When HfZrTa4Mo2C6 (Pm) (-1.5% biaxial strain in the (010) plane) is calculated with r²SCAN, the density of states within about 0.4 eV of the Fermi level is 0.258 states/eV per atom, the energy relative to the unstrained cell is 10.15 meV/atom and the mean in-plane stress, positive in tension is -8.827 GPa.

We ran mBEEF on ScPt2Ge (Cmcm, No. 63) and found that its density of states within about 0.2 eV of the Fermi level is 0.266 states/eV per atom.

As measured, unstrained SiC (phase not stated) has a density of 3.22 g/cm³ (whisker). We ran PBEsol on SiC (silicon carbide) (P3m1, No. 156) (-1% biaxial strain in the (11-20) plane) and found that its lattice constant a is 3.058 Å, its lattice constant c is 12.47 Å, its density is 3.274 g/cm³, its mean distance to the nearest neighbour is 1.871 Å, its shortest distance from Si to its first shell of neighbours is 1.870 Å and its longest distance from Si to its first shell of neighbours is 1.880 Å.

We ran HSE06 on Sr2In (P-62m) and found that its bulk modulus is 22 GPa.

We ran MACE-MPA-0 (machine-learned potential) on Al2BN2P (P3m1, No. 156) and found that its volume is 11.4 Å³/atom.

When InFeGaF6 (C2, No. 5) (spins parallel) is calculated with PBEsol+U (remark: doubtful: the cell isn't fully relaxed), the largest spin moment on one atom is 3.458 μB.

We ran PET-MAD-S 1.6 (machine-learned potential) on Ca2N2Br (C2/c, No. 15) (+1% biaxial strain in the (010) plane) and found that its volume is 18.4 Å³/atom.

When Ru2VO6 (P42/mnm, No. 136) is calculated with HSE06, the calculated band gap is 0.00 eV.

In experiments on unstrained In (I4/mmm), the volume is 25.49 Å³/atom (diffraction). We ran TM on bct indium (+2% uniaxial strain along [001]) and found that its volume is 25.2 Å³/atom.

We ran HISS on Y3CuSe6 (P-1, No. 2) and found that its volume is 25.2 Å³/atom.

We ran HSE06 on MnCoNiAu6 (Cm, No. 8) (remark: doubtful: it includes the strain energy of another functional's geometry) and found that its formation energy is -0.15 eV/atom.

When TlInSe (C2/m, No. 12) (+1.5% biaxial strain in the (001) plane) is calculated with r²SCAN, the volume is 30.7 Å³/atom.